DFT results

| Crystal | Space group | System | lab value | Functional | Remark | Result |
|---|---|---|---|---|---|---|
| BaGe2P2 | P42mc | (001) surface | - | r2SCAN+rVV10 | - | surface energy 0.87 J/m2 |
| Bi4GeS7 | C2/m | - | - | vdW-DF-cx | - | density 6.46 g/cm³; energy above competing phases 29 meV/atom |
| HfTe5 (010) surface | #63 | - | - | vdW-DF3-opt2 | - | surface energy 0.15 J/m2 |
| Pd3Ta4Te16 (401) surface | #12 | - | - | r2SCAN+rVV10 | - | work function 4.86 eV |
| K2O2Pb | #2 | - | - | r2SCAN | - | density 4.68 g/cm³; energy above competing phases -9 meV/atom; cohesive energy 3.45 eV/atom |
| Hg12Mg3S16W (103) surface | #217 | - | - | r2SCAN+rVV10 | perhaps lowered by a distortion | surface energy 0.32 J/m2 |
| MgO4Sc2 | #227 | - | - | r2SCAN | - | shear modulus 81 GPa; Young's modulus 207 GPa |
| AgBiNa | #187 | - | - | r2SCAN | with spin-orbit coupling | energy above competing phases 55 meV/atom |
| příbramite (CuSbSe2) | #62 | - | - | r2SCAN+rVV10 | - | net magnetic moment 0.00 μB/atom |
| orthorhombic GeN2Zn | #33 | Zn_{i} center | - | the study of a defect (r2SCAN, against HSE06's band edges, with one trapped carrier's self-interaction removed) | - | defect's formation energy in mid-gap, under the growth that favours it 3.64 eV; interstitial's formation energy in mid-gap, from its element 3.64 eV |
| A7 Sb | - | - | volume = 30.14 Å³/atom (diffraction) | rev-vdW-DF2 | - | volume 31.3 Å³/atom |
| Bi12Pd4Sr | #204 | - | - | r2SCAN+rVV10 | - | density 10.34 g/cm³; energy above competing phases 17 meV/atom; cohesive energy 3.23 eV/atom; states at Fermi level 0.52 per eV per atom |
| Ba3O4Sn | #31 | - | - | r2SCAN | - | formation energy -2.45 eV/atom |
| Al4Ga2O9 | #165 | - | - | r2SCAN | - | share of the equilibrium shape on {0001} 21.5 % |
| CoV2Se4 | C2/m | - | - | r2SCAN | - | formation energy -0.79 eV/atom |
| Ir3Si5 | #14 | Fe_{i} center | - | the study of a defect in HSE06 (with r2SCAN's lattice and size correction) | - | defect's donor level by HSE06, below the conduction-band bottom 1.41 eV; defect's deepest level by HSE06, from the nearer band edge 0.11 eV |
| Cu3SbTe4 | #121 | - | - | r2SCAN+rVV10 | - | formation energy -0.07 eV/atom |
| GaN3Zr4 | #194 | - | - | r2SCAN+rVV10 | - | shear modulus 122 GPa; Young's modulus 304 GPa |
| InRh3Se2Sn | #166 | - | - | HSE06 | - | calculated band gap 0.00 eV |
| O48Pb7SnTi16 | #12 | - | - | B3LYP | - | volume 12.2 Å³/atom |
| Br6Ga2Sr | #84 | - | - | HSE06 | - | calculated band gap 4.52 eV |
| C40 TiSi2 | P6222 | dilute Rh solute | - | r2SCAN | - | heat of solution of Rh -1.37 eV; heat of solution of Rh at saturation 0.35 eV; change of volume by one atom of Rh -4.8 Å³ |
| GeLa | #62 | - | - | r2SCAN | - | surface energy of the lowest termination of the easiest face 0.78 J/m²; work function of the lowest termination of the easiest face 2.65 eV |
| F12P4Pd (111) surface | #217 | - | - | r2SCAN+rVV10 | - | surface energy 0.12 J/m2 |
| Cu2HNi | #129 | - | - | r2SCAN | - | net magnetic moment 0.00 μB/atom |
| Ir7Nb5 | #25 | - | - | r2SCAN | - | density 16.07 g/cm³; energy above competing phases 96 meV/atom; cohesive energy 7.36 eV/atom; states at Fermi level 0.88 per eV per atom |
| U3Pt3Sn4 | I-43d | - | - | r2SCAN | - | density 12.51 g/cm³; energy above competing phases 16 meV/atom; cohesive energy 5.32 eV/atom; states at Fermi level 0.97 per eV per atom |
| ErN2Nb | #194 | - | - | r2SCAN | - | bulk modulus 257 GPa |
| Al2SiTe | #122 | - | - | HSE06 | - | calculated least direct gap 1.58 eV |
| Ta6Co16Ge7 | Fm-3m | - | - | r2SCAN | - | energy of the cheapest swap of two unlike atoms 1.55 eV |
| C2MoY | #62 | - | - | PBEsol | - | bulk modulus 213 GPa |
| TbRh2Ge2 | I4/mmm | - | - | r2SCAN | - | bulk modulus 146 GPa |